Hg2Zn3S4Se (010) surface in Imm2, 5.9 Å film / PBEsol / surface energy: 0.41 J/m2
ordered HfSe0.75S1.25 in Cm, sheet, 3 layers / HSE06@PBE / calculated Eg^dir: 1.560 eV
CsAuI2Cl in I4/mmm / PBEsol / heat of formation: -0.97 eV/atom
NbMnSi in P-62m, Ga substituting for Si (next to 6 Mn and 3 Nb), 16.7% Ga / PBEsol / density of electronic states g(E) within roughly 0.4 eV on either side of the Fermi level: 0.781 states/eV per atom / near-EF spin polarization: 19.12 % / M_tot per cell: 2.913 Bohr magnetons / highest spin moment of any atom: 0.578 Bohr magnetons
ZrOS (001) surface in P213, 5.7 Å film / RPBE / ionization potential (IP): 5.43 eV
FeB-type MnB / PBE / unit-cell parameter a: 5.454 Å / lattice constant b: 2.986 Å / c-axis length: 4.116 Å / theoretical density: 6.515 g/cm³ / average nearest-neighbour interatomic distance: 1.986 Å / shortest interatomic contact: 1.805 Å; vs lab value: a = 5.56, b = 2.977, c = 4.145 Å (diffraction, on the paper's own axes), density 6.2 g/cm³ (288 K)
intermetallic GaSn in I-4m2, Al-for-Sn substitution, 1 in 16 / PBE / substitution energy E_sub: 0.32 eV
GeSi3 in R3m, (11-20) surface, 7.8 Å film, hydrogen-capped / rev-vdW-DF2 / calculated Eg^dir: 1.208 eV
W3MoSe4Te4 in Pm, neutral Te vacancy (site 2 of 4), 24-atom cell, from the pure elements / r2SCAN+rVV10 / formation energy E_f: 2.93 eV
Al5PSbAs3 in P1, neutral As vacancy (site 1 of 3), 30-atom cell / PBEsol / average outward displacement of the defect's nearest neighbors: -0.324 Å / largest host-atom relaxation distance: 0.752 Å
TaSi3C2Ge2 in Cm, Sb-for-Si substitution (site 1 of 3), 1 in 9 / PBE (remark: doubtful: it includes the strain energy of another functional's geometry) / substitution energy E_sub: 2.43 eV
ordered Ge0.5Si0.5O2 in C2 / PBEsol / atomic volume: 15.8 A^3/atom
ordered Mg0.5Zn0.5Te in P-4m2 / PBEsol / calculated max. energy gap near EF: 1.529 eV / calculated HOMO-LUMO energy gap ΔEHL: 1.529 eV
CSi7 (010) surface in Cm, 7.3 Å film / r2SCAN / surface energy: 1.35 J/m2
tantalum niobium carbide TaNbC in P3m1, (11-20) facet, 7.8 Å film / PBE / average nearest-neighbour interatomic distance: 2.127 Å / vertical distance between the film's topmost and bottommost nuclei: 6.121 Å / shortest interatomic contact: 2.093 Å
indium gallium phosphide In2GaP3 in I-4m2, (100) facet, 4.0 Å film / LDA / calculated Eg^dir: 1.411 eV
NiAs-type SnCu in P63/mmc / PBEsol / atomic volume: 18.3 A^3/atom; vs lab value: volume 19.33 Å³/atom (diffraction)
NaTaO3 in R-3 / PBE / atomic volume: 13.3 A^3/atom; vs lab value: NaTaO3 (Pnma): volume 11.74 Å³/atom (diffraction)
ordered Hf0.25Ti0.75O2 in Immm / HSEsol / calculated band gap: 3.43 eV
ordered WGe0.5Si0.5 (11-20) surface in P-6m2, 4.7 Å film / PBE / workfunction: 4.40 eV
KBe2BO3F2 in R32, neutral Be vacancy, 36-atom cell / PBEsol / average outward displacement of the defect's nearest neighbors: 0.048 Å / largest host-atom relaxation distance: 1.853 Å
Ca4P2O (100) surface in I4/mmm, 9.0 Å film / PET-MAD-S 1.6 (machine-learned potential) / surface energy: 0.95 J/m2
ordered Hf0.5Ti0.5C (10-10) surface in R-3m, 5.5 Å film / PBE / average nearest-neighbour interatomic distance: 2.045 Å / vertical distance between the film's topmost and bottommost nuclei: 4.315 Å / shortest interatomic contact: 1.961 Å
WSSe in Imm2, sheet, 2 layers / rev-vdW-DF2 (remark: doubtful) / electron effective mass m*: 0.49 m_e